Calculated properties

At the r2SCAN meta-GGA level, Ba$_2$LaPaO$_6$ (P2$_1$/c) shows an atomic volume of 17.9 A^3/atom. According to DFT (PBE), CsBaLuI$_6$ (R3) has an atomic volume of 54.8 A^3/atom. At the HSE06 hybrid DFT level, Rb3P7 (P41) shows an atomic volume of 32.7 A^3/atom. At the r2SCAN+U level, K$_3$U$_4$O$_{12}$ (R$\bar{3}$m) shows an atomic volume of 16.4 A^3/atom. At the r2SCAN+rVV10 level, metaboric acid (Cmc2$_1$) shows an atomic volume of 6.2 A^3/atom. In experiments on HBO2 (P21/c), the volume is 8.88 Å³/atom (diffraction). According to DFT (PBE), MnPd2 (Pnma) has an atomic volume of 15.0 A^3/atom. At the r2SCAN+rVV10 level, Cs2Sn2Se2S3 (P-43m) shows an atomic volume of 41.2 A^3/atom. According to r2SCANh, Nowotny–Juza LiCdP has an atomic volume of 18.8 A^3/atom. According to r2SCAN meta-GGA, Li$_2$AuF$_5$ (I4/mcm) has an atomic volume of 14.7 A^3/atom. At the DFT (PBE) level, nickel monophosphide (P2$_1$/c) shows an atomic volume of 13.3 A^3/atom. Experiment gives NiP (Pbca) a volume of 12.72 Å³/atom (diffraction). At the r2SCAN meta-GGA level, LaFeNi4 (P6222) shows an atomic volume of 14.4 A^3/atom. According to r2SCANh, thorium oxydifluoride (Pnma) has an atomic volume of 13.9 A^3/atom. According to r2SCAN meta-GGA, EuTcH$_8$ (I4mm) has an atomic volume of 8.9 A^3/atom. According to r2SCAN meta-GGA, RbNbO(AsO$_4$)Cl (P4/nmm) has an atomic volume of 19.3 A^3/atom. At the r2SCAN meta-GGA level, KNdRu$_4$P$_4$ (C2/m) shows an atomic volume of 17.9 A^3/atom. According to r2SCAN+rVV10, CuGeSiO$_5$ (Imm2) has an atomic volume of 14.2 A^3/atom. According to HSEsol, Li2PbF6 (P-31m) has an atomic volume of 11.1 A^3/atom. According to r2SCAN meta-GGA, Co2VSn (Fm-3m) has an atomic volume of 13.3 A^3/atom. Measurements on it find a volume of 13.37 Å³/atom (diffraction). According to r2SCAN meta-GGA, manganese carbodiimide (P6$_3$/mmc) has an atomic volume of 11.4 A^3/atom. At the r2SCAN meta-GGA level, Li2MnO3 (Immm) shows an atomic volume of 8.0 A^3/atom. In experiments on Li2MnO3 (C2/m), the volume is 8.24 Å³/atom (diffraction). According to r2SCAN meta-GGA, Nb$_3$B (Pm$\bar{3}$n) has an atomic volume of 15.2 A^3/atom. At the r2SCAN+U level, triclinic cobalt metavanadate shows an atomic volume of 11.1 A^3/atom. As measured, CoV2O6 (P-1) has a volume of 11.04 Å³/atom (diffraction). At the r2SCAN meta-GGA level, TlMnScSe$_3$ (R3m) shows an atomic volume of 25.9 A^3/atom. According to DFT (PBE), MgZnTe$_2$ (I$\bar{4}$2d) has an atomic volume of 31.9 A^3/atom. According to DFT (PBE), VPt$_8$ (I4/mmm) has an atomic volume of 15.3 A^3/atom. According to HSEsol, LiMg2InTe4 (I-4) has an atomic volume of 32.7 A^3/atom. At the DFT (PBE) level, K$_2$TiS$_3$ (C2/c) shows an atomic volume of 27.2 A^3/atom. At the DFT (PBE) level, Ag3BO3-I (R32) shows an atomic volume of 14.0 A^3/atom. In the lab, Ag3BO3 (R32) shows a volume of 13.59 Å³/atom (diffraction). According to r2SCAN meta-GGA, Ag2AuIn5Bi (Ima2) has an atomic volume of 23.2 A^3/atom. According to rev-vdW-DF2, TlMoBr$_4$ (C2) has an atomic volume of 29.5 A^3/atom. According to r2SCAN meta-GGA, K$_2$SiAs$_2$ (Ibam) has an atomic volume of 29.6 A^3/atom. According to r2SCAN meta-GGA, TiIrH (P4/mmm) has an atomic volume of 10.6 A^3/atom.